First-principles data

Crystal, Symmetry, Case, Functional, Remark, Result, measured
ordered Mg0.5Zn0.5Se0.75Te0.25, Cm, -, PET-MAD-S 1.6 (machine-learned potential), -, volume per atom 26.0 Å^3/atom, -
O6SnSr2Zr, I4/m, -, DFT-PBEsol, -, unit cell dimension a 5.720 Å; lattice constant c 8.258 Å; density 5.915 g/cm^3; average nearest-neighbor distance 2.169 Å; minimum first-shell coordination distance d_min of Zr 2.071 Å; maximum first-shell bond length around zirconium 2.078 Å, -
cubic GeTe, Fm-3m, -, PBEsol+SOC, doubtful: the gap is so narrow that the bands may be crossed or inverted, calculated energy gap 0.06 eV, "GeTe (distorted rock salt, R3m): band gap = 0.6 eV"
ordered Sc0.25Ga0.75N, P-6m2, at p = 3 GPa, DFT-PBEsol, -, calculated energy gap 0.98 eV, -
KO3Ta, Pm-3m, -, DFT-PBEsol, -, unit cell dimension a 3.990 Å; density 7.006 g/cm^3; average nearest-neighbor distance 2.160 Å, "a = 3.989 Å (cubic perovskite), density = 7.013 g/cm³ (perovskite type, X-ray cell volume)"
C2Ge2PbSi3, P3m1, -, WC, doubtful: it includes the strain energy of another functional's geometry, heat of formation 0.21 eV/atom, -
ordered GeS0.5Te0.5, Pm, -, MACE-MPA-0 (machine-learned potential), -, volume per atom 25.2 Å^3/atom, -
CaCo2Mn2Zr, Imm2, -, DFT-PBEsol, -, unit cell dimension a 4.980 Å; b 5.059 Å; lattice constant c 6.840 Å; density 6.921 g/cm^3; average nearest-neighbor distance 2.578 Å; minimum first-shell coordination distance d_min of Zr 2.822 Å, -
ordered Ga0.75Al0.25Sb, R3m, -, DFT-PBEsol, -, heat of formation -0.12 eV/atom, -
C5Ta4Zr, C2/m, -1.2% (001) biaxial strain, DFT-PBE, -, volume per atom 11.3 Å^3/atom, -
CeLaTa2Se2, P4mm, -, SevenNet-l3i5 (machine-learned potential), -, single-crystal elastic constant C11 97.25 GPa; single-crystal elastic constant C12 77.98 GPa; single-crystal elastic constant C13 45.15 GPa; single-crystal elastic constant C33 96.69 GPa; single-crystal elastic constant C44 -8.31 GPa, -
ordered Ta0.5Nb0.5Ru3, P4/mmm, under uniaxial strain of +1.5% in the [100] direction, DFT-r2SCAN, -, density of states N(E) averaged over approximately E_F ± 0.2 eV 1.110 states/eV per atom; uniaxial stress (tension positive) 3.836 GPa, -
GeN4Sn2, P2_1/m, -, DFT-r2SCAN, -, unit cell dimension a 8.539 Å; b 3.309 Å; lattice constant c 8.608 Å; density 5.723 g/cm^3; average nearest-neighbor distance 1.920 Å; angle between the a and c axes of the conventional cell 119.1 °, -
moganite (SiO2), C2/c, -1% uniaxial strain along [001], non-SCC DFTB (tight binding), -, volume per atom 12.4 Å^3/atom, "unstrained SiO2 (C2/c): volume = 12.67 Å³/atom (298 K, diffraction)"
AuMn2NiSb2, R3m, at p = 8 GPa, DFT (LDA), -, density of states N(E) averaged over approximately E_F ± 0.2 eV 0.412 states/eV per atom; spin polarization ratio near the Fermi energy -10.85 %; maximum atom-resolved spin moment 3.678 Bohr magnetons, -
CaO3Ti, R3m, -, PET-OMat-S (machine-learned potential), -, lowest Γ-point phonon frequency excluding acoustic modes (imaginary reported as negative) 41.47 cm^-1, -
ordered Mg0.25Zn0.75O, Amm2, -, DFT-PBEsol, -, unit cell dimension a 3.264 Å; b 7.797 Å; lattice constant c 7.791 Å; density 4.765 g/cm^3; average nearest-neighbor distance 1.944 Å; minimum first-shell coordination distance d_min of Mg 1.942 Å, -
MoNbP3Ta, Amm2, under uniaxial strain of -2% in the [100] direction, DFT-r2SCAN, -, density of states N(E) averaged over approximately E_F ± 0.4 eV 0.337 states/eV per atom; total energy per atom referenced to zero strain 6.092 meV/atom; uniaxial stress (tension positive) -6.606 GPa, -
ordered Hf0.5Zr0.5SiO4, I-4m2, under uniaxial strain of -1.2% in the [100] direction, DFT-PBE, -, lattice constant c 6.041 Å; density 5.710 g/cm^3; average nearest-neighbor distance 1.717 Å; minimum first-shell coordination distance d_min of Zr 2.117 Å; maximum first-shell bond length around zirconium 2.300 Å; mean lateral strain ε_lat 0.221 %, -
GeSiO4, P-421m, -, DFT-PBE, -, effective mass of electrons 0.31 m₀, -
CoPd3, P63/mmc, -, PET-OMat-S (machine-learned potential), -, heat of formation 0.04 eV/atom, -
GaN6Sc4Y, Cmmm, -, PET-MAD-S 1.6 (machine-learned potential), -, bulk modulus 185 GPa, -
LaLuTa2O8, P2, -, DFT-r2SCAN, -, hole eff. mass (directional harmonic avg.) 2.670 m₀, -
GaAlBAs3, P3m1, +1.6% biaxial strain in the (0001) plane, DFT-PBE, -, unit cell dimension a 3.901 Å; lattice constant c 9.496 Å; density 4.409 g/cm^3; average nearest-neighbor distance 2.301 Å; minimum first-shell coordination distance d_min of Al 2.430 Å; maximum first-shell bond length around aluminum 2.463 Å, -
NbO4V, P-4m2, -, WC, -, magnetization M 0.33 μ_B/atom, -
Ga2TeSe, P-3m1, +0.75% uniaxial strain along [1-100], MACE-MPA-0+D3(BJ) (machine-learned potential), -, lowest Γ-point phonon frequency excluding acoustic modes (imaginary reported as negative) 22.52 cm^-1, -
CoMnNi6, C2/m, +1% (001) biaxial strain, MACE-MPA-0 (machine-learned potential), -, volume per atom 11.3 Å^3/atom, -
AuCdSb, F-43m, under uniaxial strain of +2.4% in the [001] direction, PW91, -, density of states N(E) averaged over approximately E_F ± 0.2 eV 0.310 states/eV per atom; average band velocity magnitude at E_F 8.735 10⁵ m/s, -
O8SiTiZr2, I-4m2, -, B3LYP, -, calculated energy gap 5.45 eV, -
InGaS3, R-3, -1.5% uniaxial strain along [0001], MACE-MPA-0 (machine-learned potential), -, total energy per atom referenced to zero strain 1.471 meV/atom; uniaxial stress (tension positive) -1.516 GPa, -
Ge5Si3, Cm, "+3% biaxial strain in the (001) plane, other dimensions held", Tersoff (force field), -, "total energy per atom referenced to zero strain 23.08 meV/atom; average in-plane normal stress (+ tensile, − compressive) 5.344 GPa", -
NdPd2Si2, I4/mmm, +2.4% biaxial strain in the (001) plane, DFT-PBEsol, -, "average in-plane normal stress (+ tensile, − compressive) 3.175 GPa", -